r²SCAN gives Zn6AgZr2 (space group P6/mmm, No. 191) a density of states within about 0.2 eV of the Fermi level of 0.544 states/eV per atom.
r²SCAN predicts that the (10-10) surface of Ti2SnO6 (space group P-31m) (13.0 Å film) has an electron affinity of 4.69 eV.
HISS gives Bi2Ru (space group Pnnm, No. 58) (remark: doubtful) a calculated band gap of 0.57 eV.
LDA gives a (110)-oriented Al2NP surface (space group Pmc2_1, No. 26) (film 15.1 angstroms in thickness) an ionization potential of 5.40 eV.
HSE06 gives Al2La3Mg (space group P-3m1, No. 164) a calculated band gap of 0.00 eV.
r2SCAN+rVV10+SOC predicts that the (10-10) surface of Sc3Pd2In3 (space group P-62m) (12.8 Å film) (remark: doubtful: it includes the strain energy of another functional's geometry) has a surface energy of 1.74 J/m².
PET-OMat-S (machine-learned potential) gives the Nb_W defect in WCo2Si2 (space group I4/mmm, No. 139) (1 of 5 replaced) a substitution energy of -1.88 eV.
r²SCAN gives the (010) surface of Ga5P4Sb (space group Cm) (5.9 Å film) an ionization potential of 5.42 eV.
EAM (force field) gives Ni2PtCo3Fe4 (space group P4mm, No. 99) (remark: without LO-TO splitting) a highest zone-center phonon frequency of 288 cm⁻¹.
r²SCAN predicts that a (100)-oriented SnAg2BeTe4 surface (space group I-42m, No. 121) (film 9.1 angstroms in thickness) has a calculated band gap of 0.55 eV.
r²SCAN gives Ag4Au (space group R-3m, No. 166) a volume of 17.3 Å³ per atom.
r²SCAN gives the Ag_W defect in inverse trirutile V2WO6 (1 of 4 replaced) (remark: doubtful: it includes the strain energy of another functional's geometry) a substitution energy of 4.64 eV.
HSE06+D3(BJ) gives a sheet of HfZrNbS6 (space group P312) (2 layers) a density of states within about 0.2 eV of the Fermi level of 0.393 states/eV per atom.
r²SCAN gives NiPt5 (space group Cmmm, No. 65) a net magnetic moment of 0.37 μB per atom.
PBEsol gives the Au_In (q = 0) defect (site 5 of 6) in Sn3Au5In6Ag (space group P1, No. 1) (30-atom supercell, referenced to the pure elements) a formation energy of 0.64 eV.
r2SCAN+D3(BJ)-ATM gives a (110)-oriented SnCdO2 surface (space group P2_1/m, No. 11) (film 8.3 angstroms in thickness) (remark: doubtful: it includes the strain energy of another functional's geometry) a surface energy of 0.54 J/m².
PBEsol predicts that B20 MnSi has a volume of 11.2 Å³ per atom. Experiment gives it a volume of 11.82 Å³/atom (diffraction).
PBEsol gives a (11-20)-oriented ZnHgO2 surface (space group R-3m, No. 166) (film 4.8 angstroms in thickness) an electron affinity of 4.26 eV.
HSE06 predicts that the (101) surface of SrGaAlS4 (space group P4/nbm) (9.2 Å film) has a surface energy of 0.68 J/m².
PBEsol gives SrSn2Se3 (space group Pmc21) a volume of 27.3 Å³ per atom.
SevenNet-0 (machine-learned potential) predicts that La3Mg2C (space group P2/m, No. 10) has a volume of 28.4 Å³ per atom.
HSE06 predicts that the (10-11) surface of A-type Y2O3 (space group P-3m1) (22.1 Å film) has an electron affinity of 1.08 eV. Measurements on Y2O3 (Ia-3) find an electron affinity of 1.84 eV.
PBEsol predicts that Hg substituting for Cd in Li2CdGeO4 (space group Pmn21) (1 in 4) has a median energy of the optical transitions of 8.322 eV.
r2SCAN+rVV10 predicts that the F_O defect (site 2 of 3) in Sn5O6 (space group P2_1/c, No. 14) (1 of 24 replaced) has a lattice constant a of 13.58 Å, a lattice constant b of 4.834 Å, a lattice constant c of 5.763 Å, a mean distance from the doped site to its 3 nearest neighbours of 2.318 Å and a change in volume per atom of 0.069 %.
r²SCAN gives a (110)-oriented InAg4Sc5 surface (space group P4/mmm, No. 123) (film 4.8 angstroms in thickness) a surface energy of 1.20 J/m².
r²SCAN gives a (100)-oriented MnMgGe surface (space group P4/nmm, No. 129) (film 5.7 angstroms in thickness) (remark: doubtful) a work function of 4.20 eV.
rev-vdW-DF2 gives a neutral Zr vacancy in ZrCrGe (space group P31m) (27-atom cell) a density of states within about 0.4 eV of the Fermi level of 0.788 states/eV per atom, a spin polarisation near the Fermi level of -4.41 %, a net spin moment of the cell of 17.4 μB and a largest spin moment on one atom of 2.324 μB.
r2SCAN+D3(BJ) gives a (110)-oriented BiAuO2 surface (space group P2_1/m, No. 11) (film 9.2 angstroms in thickness) an ionization potential of 5.86 eV.
PET-OMAD-S (machine-learned potential) gives a (11-20)-oriented GaInPd2 surface (space group P6_3/mmc, No. 194) (film 8.3 angstroms in thickness) a surface energy of 1.20 J/m².
PBEsol predicts that a (100)-oriented RuCeSi3 surface (space group I4mm, No. 107) (film 6.2 angstroms in thickness) has a surface energy of 1.62 J/m².
PBEsol gives the Zn_Cu defect in InCu4Pd (space group F-43m, No. 216) (1 of 16 replaced) a density of states within about 0.4 eV of the Fermi level of 0.356 states/eV per atom.
r²SCAN gives a (100)-oriented NpAsS surface (space group P4/nmm, No. 129) (film 7.6 angstroms in thickness) (remark: doubtful) a density of states within about 0.2 eV of the Fermi level of 0.654 states/eV per atom.